Simulation summary

Ag2HgGeS4 (I-42m) | r²SCAN | splitting between the lowest and next conduction bands at the conduction band minimum 2.55 eV | minimum splitting between the top two valence bands near the VBM 0.00 eV | hole effective mass in the lightest direction 0.92 m₀ | hole effective mass in the heaviest direction 0.99 m₀ | magnitude of the exchange splitting of the valence band edge 0.00 eV | energy separation to the next band at the valence band maximum 0.00 eV
Mn3Sb (Cmcm), double counting: fixed, bands: r2scan, kelvin: 600 | r2SCAN+DMFT at 600 K with a fixed double counting | relative change in resistivity for a tenfold reduction in the assumed scattering rate 0.00 % | DMFT power factor in the paramagnetic state at 600 K 0.2 μW/(cm K²) | electronic contribution to the thermal conductivity of the paramagnetic phase at 600 K (DMFT) 5.8 W/mK
YBiO4 (P2/c) | r²SCAN | ρ 7.61 g/cm^3 | energy above the lowest-energy combination of other phases -7 meV per atom | cohesion energy 5.14 eV per atom
CNNbZr (Pnma) | r²SCAN | formation energy per atom -1.27 eV per atom
O₇Rh₂Th₂ (Fd3̄m) | HSE | magnetic moment 0.00 Bohr magnetons per atom
Ag₂BiNi₂O₁₂V₃ (I4₁/acd) | r2SCAN+U (remark: the magnetic order is undecided) | magnetic moment 0.00 Bohr magnetons per atom
cristobalite-type BO₄P (I4̄) | HSE | calculated band gap 9.60 eV
MnAg3 (P4/mmm) | phonons alone in PBEsol, with the spins held in order, at 300 K | phonon-limited electrical resistivity at 300 K 12.41 uOhm cm | electronic mean free path ℓ (300 K, phonon scattering only) 15.2 nm
Li2AgSb (F-43m) | r2SCAN+rVV10 | shear modulus 25 GPa | elastic modulus (E) 65 GPa
As₁₄P₂Si₉Te₄Zn₁₀ (C2) | r2SCANh | formation energy per atom -0.31 eV per atom
Bi₂O₁₁Ti₄ (C2/c) | r2SCAN+rVV10 | bulk elastic modulus 129 GPa
GaNaP₂Sn(0001) (P6₃mc) | r2SCAN+rVV10 | surface energy per unit area 0.65 J/m^2
Na2FeRhO4 (P2/m) | r2SCAN+U | bulk elastic modulus 130 GPa
HfN₅Ti₄ (I4/m) | r²SCAN | shear modulus 183 GPa | elastic modulus (E) 452 GPa [lab value: Ti0.8Hf0.2N (alloy, Fm-3m): Young's modulus 447 GPa (film, Berkovich nanoindentation)]
CrInS₃ (R3c) | r²SCAN | ρ 4.48 g/cm^3 | energy above the lowest-energy combination of other phases 57 meV per atom | cohesion energy 3.79 eV per atom
As₄Fe₂IrNiTaTi₃ (P2) | Meep, on r2SCAN with the gap of HSE06 | wire-grid extinction ratio (ER) at λ = 365 nm 49.4 dB | WGP transmittance at 365 nm 59 %